Calculated properties

HfSnS4 in P-3m1 by PBE => calculated Eg 0.92 eV
GaAl4P4As in R3m, under 8 GPa by r2SCAN (remark: without LO-TO splitting) => top zone-centre optical mode 517 cm-1
nickel monoxide (NiO) in P42/mnm by PBEsol => average volume per atom 10.8 A^3/atom; vs observed: NiO (Fm-3m): volume = 9.11 Å³/atom (diffraction)
ZrTi3O8 in Cm by rigid-ion Morse (force field) => average volume per atom 12.9 A^3/atom
eta-Fe5Si3 by PBE => a-axis length 6.703 Å, c 4.680 Å, density 6.628 g/cm³, mean distance to the closest neighbouring atom 2.319 Å, smallest first-neighbour distance of iron 2.312 Å, longest Fe bond length in the first coordination shell 2.859 Å; vs observed: a = 6.755, c = 4.717 Å (Mn5Si3 type), density = 6.55 g/cm³ (hexagonal)
SiO2 in Pccn, +1% biaxial strain in the (100) plane by r2SCAN => a-axis length 4.670 Å, b 8.146 Å, c 8.674 Å, density 2.419 g/cm³, mean distance to the closest neighbouring atom 1.612 Å, smallest first-neighbour distance of silicon 1.607 Å; vs observed: unstrained SiO2 (hexagonal): density = 2650 kg/m³, or 2.65 g/cm³ (298 K)
nickeline (NiAs) in P63/mmc, at 10 GPa by PET-OMat-S (machine-learned potential) (remark: without LO-TO splitting) => top zone-centre optical mode 318 cm-1
RbCuVN2 in P-4m2 by PBE (remark: doubtful: it includes the strain energy of another functional's geometry) => formation energy per atom -0.22 eV/atom
MoSn3S8 in R-3m by rev-vdW-DF2 (remark: doubtful: differences from other cells or methods may come from unequal k-meshes, smearings or other settings) => total magnetic moment per atom 0.14 μB/atom
In8TeS3Se4 in P3m1, uniaxial strain ∥ [1-100]: +2% by r2SCAN+D3(BJ) => average transverse strain -0.548 %
chromium diiodide (CrI2) in P21, uniaxial strain ∥ [100]: -2% by PBE+D3(BJ) => total magnetic moment per atom 0.00 μB/atom
Ag2Hg in P6/mmm by PBE+D3(BJ) => formation energy per atom 0.09 eV/atom
Cd2LiGe in F-43m, under 3 GPa by PBEsol => average volume per atom 18.0 A^3/atom
VNbO4 in Cmmm by r2SCAN => D(E) averaged from about 0.2 eV below to about 0.2 eV above EF 0.357 states/eV per atom, spin polarization near the Fermi level 95.92 %, largest single-site spin moment (m_max) 1.776 μ_B
CoPdNi in P3m1, (11-20) biaxial strain, ε = +1.5% by MACE-MPA-0 (machine-learned potential) => strain energy per atom 5.960 meV atom⁻¹, ⟨σ∥⟩ (tension positive) 4.928 GPa
Pt3NiAl4 in R3 by PBEsol (remark: without LO-TO splitting) => top zone-centre optical mode 372 cm-1